Compound; Space group; System; Method; Remark; Result; measured
CaPd5; P6/mmm; -; r2SCAN meta-GGA; -; D(E) averaged from about 0.4 eV below to about 0.4 eV above EF 0.778 states/eV per atom; -
Sb2Te3; R-3m; neutral Te-on-Sb antisite, under -1% of biaxial strain in the (0001) plane, 35-atom cell; revPBE+D3(BJ); doubtful; "total magnetic moment per cell 0.000 μ_B; max. atomic spin moment ms 0.000 μ_B"; -
w-BN; P63mc; -; HSE06@PBE; -; calculated energy band gap 6.57 eV; BN (phase not stated): band gap = 6.4 eV (300 K, indirect)
In2Ga3As5; I-4m2; (100) surface, 4.1 Å film; PET-MAD-S 1.6 (machine-learned potential); -; surface energy γ 0.51 J/m^2; -
thortveitite (scandium disilicate); -; magnesium at the scandium position, doped with 16.7% magnesium; DFT (PBEsol); -; "unit cell dimension a 6.413 Å; length of lattice vector b 8.556 Å; unit-cell parameter c 4.715 Å; average distance from the dopant site to its 6 nearest neighbors 2.124 Å; volumetric strain based on volume per atom 0.048 %"; -
magnesium thioaluminate; R-3m; sheet, 2-layer slab; r²SCAN+D4; -; valence band maximum below the vacuum level 5.59 eV; -
silver aluminium telluride; Fdd2; -; HSE06@PBE; -; calculated energy band gap 2.01 eV; AgAlTe2 (I-42d): band gap = 2.3 eV
Mg2GaAl3O8; Cm; neutral O vacancy (site 2 of 8), 28-atom cell; PBE0@PBE; -; "calculated largest eigenvalue gap in the neighborhood of the Fermi level 4.489 eV; calculated HOMO-LUMO gap 4.489 eV"; -
CNbTa; P3m1; scandium at the niobium position, 1 out of 9; SevenNet-l3i5 (machine-learned potential); -; energy of substitution 0.04 eV; -
Al2GeO7Si; Cm; fluorine at the oxygen position (site 5 of 5), doped with 14.3% fluorine; DFT (PBEsol); doubtful: differences from other cells or methods may come from unequal k-meshes, smearings or other settings; max. atomic spin moment ms 0.116 μ_B; -
TaNbAl6; C2/m; -; DFT (PBEsol); -; "unit cell dimension a 14.30 Å; length of lattice vector b 3.826 Å; unit-cell parameter c 9.354 Å; lattice angle β of the conventional cell 102.5 °"; -
CsCl-type LiMg; -; -; r2SCAN meta-GGA; -; D(E) averaged from about 0.4 eV below to about 0.4 eV above EF 0.391 states/eV per atom; -
As2P2Zn4Zr; P4/mmm; tellurium at the arsenic position (4-fold site), doped with 12.5% tellurium; DFT (PBE); -; D(E) averaged from about 0.4 eV below to about 0.4 eV above EF 0.179 states/eV per atom; -
(110)-oriented gallium orthophosphate surface; C2221; 9.9 Å thick film; DFT (PBEsol); -; electron affinity (EA) 4.19 eV; -
PtSi2Zr; Pmn21; copper at the platinum position, 1 out of 8; r2SCAN meta-GGA; -; D(E) averaged from about 0.4 eV below to about 0.4 eV above EF 0.311 states/eV per atom; -
silver copper sulfide; Cmcm; -; PET-OMAD-S+D3(BJ) (machine-learned potential); doubtful: it relaxed to a cell whose proportions differ from the given one's by over 8%; E_f -0.10 eV/atom; -
AlGa3P4; Amm2; sulfur at the phosphorus position (next to 4 Ga), 1 out of 16; vdW-DF-C09; -; "calculated largest eigenvalue gap in the neighborhood of the Fermi level 1.376 eV; calculated HOMO-LUMO gap 0.000 eV"; -
CdMg2O4Zn; P4/mmm; neutral cadmium antisite on the magnesium site, supercell of 32 atoms; HSEsol; -; "calculated largest eigenvalue gap in the neighborhood of the Fermi level 1.622 eV; calculated HOMO-LUMO gap 1.622 eV"; -
K2HCl; R-3m; (11-20) surface, 4.3 Å film; vdW-DF2; doubtful: it includes the strain energy of another functional's geometry; surface energy γ 0.31 J/m^2; -
Ga3InSe3Te; P3m1; neutral tellurium antisite on the indium site, biaxially strained by -0.75% in the (0001) plane (ordered-cell indices), supercell of 32 atoms; DFT-LDA; doubtful; "total magnetic moment per cell 0.000 μ_B; max. atomic spin moment ms 0.000 μ_B"; -
ZrHfN2; P4/mmm; -; revPBE; -; "D(E) averaged from about 0.2 eV below to about 0.2 eV above EF 0.302 states/eV per atom; average band velocity magnitude at EF 10.35 10⁵ m/s"; -
Fe; -; (0001) film, about 10 Å thick; DFT-LDA; doubtful; E_vac − EF 5.08 eV; -
(010)-oriented CoFe surface; Imma; 7.9 Å thick film; DFT (PBE); -; E_vac − EF 4.04 eV; -
MoSe4W; C2/m; sheet, thickness 1 layer; DFT-LDA; doubtful: it includes the strain energy of another functional's geometry; E_f -0.55 eV/atom; -